{"compound": "ScBa2Cu3O7", "space_group": "No. 47", "method": "MACE-MPA-0 (machine-learned potential)", "GH [GPa]": 45.68, "VRH Young's modulus [GPa]": 115.5, "Poisson's ratio νH in the Hill approximation": 0.264, "polycrystalline longitudinal sound velocity [km s⁻¹]": 4.891, "shear sound speed (polycrystalline) [km s⁻¹]": 2.771, "θD from elastic constants [K]": 386.6}
{"compound": "sodium ferrate(VI)", "space_group": "No. 63", "system": "-2.4% biaxial (001) strain at constant perpendicular cell length", "method": "r²SCAN", "net spin moment [Bohr magnetons per atom]": 0.29}
{"compound": "MgZnO2", "space_group": "R-3m", "method": "PBEsol", "energy difference ΔE with respect to the Pmm2 phase [meV atom⁻¹]": 2.49}
{"compound": "MnRhNiGe", "space_group": "No. 216", "method": "PBEsol", "ρ [g/cm3]": 9.454, "mean NN distance [angstrom]": 2.546, "lattice parameter a [angstrom]": 5.879, "mean bond length between the Ge site and its 8 nearest neighbours [angstrom]": 2.546}
{"compound": "Cd2GaTaP4", "space_group": "No. 25", "method": "PET-OMat-S (machine-learned potential)", "min. optical phonon freq. at Γ (imag. as negative) [cm^-1]": 40.27}
{"compound": "TaReS2Se2", "space_group": "No. 156", "method": "PET-OMat-S (machine-learned potential)", "remark": "doubtful: it includes the strain energy of another functional's geometry", "formation energy [eV per atom]": -0.54}
{"compound": "Sr2CoMoO6", "space_group": "Fm-3m", "system": "at 2 GPa", "method": "PBEsol", "remark": "doubtful", "V/N [Å³/atom]": 11.8}
{"compound": "BiSb3Se4Te2", "space_group": "No. 6", "system": "-1.5% isotropic strain within the (001) plane", "method": "TPSS", "calculated VBM–CBM gap [eV]": 0.36}
{"compound": "MnFe3PdNi3", "space_group": "P4mm", "system": "+1% uniaxial strain along [110]", "method": "PBE", "average transverse strain [%]": -0.358}
{"compound": "Hf2GeSiO8", "space_group": "No. 82", "method": "RPBE", "calculated VBM–CBM gap [eV]": 4.53}
{"compound": "Hf6ZrTaN8", "space_group": "No. 42", "method": "PBEsol", "lattice parameter a [angstrom]": 6.212, "lattice constant b [angstrom]": 10.78, "lattice parameter c [angstrom]": 10.76, "ρ [g/cm3]": 13.41, "mean NN distance [angstrom]": 2.226, "shortest N–X distance (X in the first shell) [angstrom]": 2.211}
{"compound": "Sr2ZrPbO6", "space_group": "P4mm", "method": "SevenNet-0 (machine-learned potential)", "θD from elastic constants [K]": 324.6}
{"compound": "PbCdSe2", "space_group": "No. 166", "system": "+1.5% isotropic strain within the (0001) plane", "method": "r²SCAN", "directionally averaged hole effective mass (harmonic mean) [m_0]": 0.374, "strain energy per atom [meV atom⁻¹]": 3.211, "mean in-plane stress σ∥ (positive = tensile) [GPa]": 1.298}
{"compound": "LiAlPtSn", "space_group": "No. 216", "method": "PBEsol", "V/N [Å³/atom]": 16.0}
{"compound": "HfVNi6", "space_group": "P-6m2", "method": "PBEsol", "net spin moment [Bohr magnetons per atom]": 0.07}
{"compound": "Ag5NiSn2", "space_group": "No. 25", "method": "PBEsol", "B0 [GPa]": 110}
{"compound": "zinc monoselenide", "system": "-1.5% isotropic strain within the (001) plane", "method": "PBE", "min. optical phonon freq. at Γ (imag. as negative) [cm^-1]": 209.3}
{"compound": "WIrO4", "space_group": "No. 113", "method": "PBE", "N(E) within ~0.4 eV of EF [states/eV per atom]": 0.465}
{"compound": "copper monoxide", "space_group": "No. 136", "method": "r2SCAN+D3(BJ)-ATM", "V/N [Å³/atom]": 11.6, "experiment": "CuO (C2/c): volume = 9.85 Å³/atom (diffraction)"}
{"compound": "ordered Al0.5Ga0.5As", "space_group": "No. 26", "method": "GFN1-xTB (tight binding)", "V/N [Å³/atom]": 22.8}
{"compound": "Fe3HgC", "space_group": "No. 221", "method": "PBE", "min. optical phonon freq. at Γ (imag. as negative) [cm^-1]": 120.4}
{"compound": "Nb4Co7Cu", "space_group": "No. 10", "system": "uniaxially strained by +1% along [001]", "method": "RPBE", "N(E) within ~0.4 eV of EF [states/eV per atom]": 1.518}
{"compound": "ordered InP0.5As0.5", "space_group": "No. 31", "system": "uniaxially strained by +0.5% along [100]", "method": "PBE", "V/N [Å³/atom]": 27.9}
{"compound": "Gd2Fe14Zn3C2", "space_group": "No. 12", "method": "PBE+U", "formation energy [eV per atom]": -0.04}
{"compound": "InAlO3", "space_group": "No. 161", "system": "+2.25% biaxial (0001) strain at constant perpendicular cell length", "method": "SevenNet-0 (machine-learned potential)", "remark": "without LO-TO splitting", "highest phonon wavenumber at q = 0 (without LO–TO splitting) [cm^-1]": 611}
{"compound": "reidite (ZrSiO4)", "space_group": "I41/a", "system": "-1% biaxial strain in the (100) plane", "method": "PET-OMAD-S (machine-learned potential)", "V/N [Å³/atom]": 9.7, "experiment": "unstrained ZrSiO4 (I41/a): volume = 9.81 Å³/atom (diffraction)"}
{"compound": "Zn2Ga2C3", "space_group": "No. 160", "system": "same cell size and shape as Zn2Sn2C3", "method": "PBEsol", "N(E) within ~0.2 eV of EF [states/eV per atom]": 0.554}
{"compound": "Ga5P2Bi3", "space_group": "No. 44", "system": "-4.5% isotropic strain within the (100) plane", "method": "LDA", "calculated VBM–CBM gap [eV]": 0.00}
{"compound": "Hf2SiN4", "space_group": "No. 227", "method": "MACE-MPA-0 (machine-learned potential)", "B0 [GPa]": 259}
{"compound": "K2NiF4-type Sr2MnO4", "system": "uniaxially strained by +2% along [110]", "method": "r²SCAN", "directionally averaged hole effective mass (harmonic mean) [m_0]": 2.377, "largest atomic spin magnetic moment [Bohr magnetons]": 2.745, "strain energy per atom [meV atom⁻¹]": 3.410, "uniaxial stress (tension positive) [GPa]": 4.479, "experiment": "unstrained Sr2MnO4 (K2NiF4 type, I4/mmm): ordered moment = 2.42 μB (for Mn, along c, neutron diffraction)"}
{"compound": "rock-salt scandium(III) nitride", "space_group": "No. 225", "method": "PBE", "V/N [Å³/atom]": 11.5, "experiment": "volume = 11.46 Å³/atom (diffraction)"}
{"compound": "Zr2Nb3C2N3", "space_group": "No. 160", "system": "external pressure of 6 GPa", "method": "vdW-DF2", "V/N [Å³/atom]": 12.1}